La1 Li3 [Fm-3m]
functional: vdW-DF-cx
volume: 26.1 Å³/atom

Cd1 Cl2 [R-3m], +2% biaxial strain in the (0001) plane
functional: HSE06@PBE
calculated band gap: 4.59 eV
expt.: unstrained Cd1 Cl2 (R-3m): band gap 6.4 eV (single crystal, near-normal-incidence reflectance)

Bi1 Ga2 In1 O6 [R-3], R-3 order with 100% unlike pairs
functional: PBE+D3
electron effective mass: 0.75 m_e

W2SSe3, sheet
functional: SCAN
calculated smallest direct gap: 1.687 eV

orthorhombic Ag2SO4, -3% biaxial strain in the (100) plane
functional: mBJ
remark: doubtful
hole mass (harmonic mean over directions): 2.097 m_e

Al3 Ga1 S6 [R3]
functional: MACE-MPA-0+D3(BJ) (machine-learned potential)
remark: without LO-TO splitting
highest zone-center phonon: 389 cm-1

Co1 Fe1 Si4 [R-3m], +2.4% uniaxial strain along [1-100]
functional: PBEsol
lattice constant a: 3.834 Å
lattice constant c: 18.45 Å
density: 4.915 g/cm³
mean distance to the nearest neighbour: 2.314 Å
shortest distance from Fe to its first shell of neighbours: 2.317 Å
longest distance from Fe to its first shell of neighbours: 2.326 Å

Ga3 In1 S1 Se3 [P3m1]
functional: PET-OMAD-S+D3(BJ) (machine-learned potential)
lowest optical phonon at the zone centre (negative if imaginary): 24.29 cm⁻¹

Sb1 Sc1 Se1 Te2, two-dimensional (2D) nanosheet
functional: r2SCAN
remark: doubtful
ionization potential: 5.97 eV

Al2 La1 Lu1 O6 [I-42m], +1.5% biaxial strain in the (001) plane
functional: HSE06@PBE
calculated band gap: 5.76 eV

Cd1 S5 Zn4 [I-4m2]
functional: MACE-MPA-0 (machine-learned potential)
remark: without LO-TO splitting
highest zone-center phonon: 308 cm-1

Cu1 O2 Sn1 [P4mm]
functional: LDA
density of states within about 0.2 eV of the Fermi level: 0.429 states/eV per atom
mean Fermi velocity: 3.308 10⁵ m/s

Nb1 O6 Sr2 Ti1 [P4/mmm]
functional: LDA
volume: 12.2 Å³/atom

B2 N1 P1 [P3m1]
functional: PBE+rVV10L
density of states within about 0.2 eV of the Fermi level: 0.143 states/eV per atom

O4 Se1 Ta2 [C2/m], at 6 GPa
functional: PBEsol
density of states within about 0.2 eV of the Fermi level: 0.214 states/eV per atom

Al2 Ta1 W1 [P3m1]
functional: PBE
density: 10.45 g/cm³
mean distance to the nearest neighbour: 2.812 Å
lattice constant a: 2.877 Å
lattice constant c: 27.86 Å
mean distance from the W site to its 12 nearest neighbours: 2.880 Å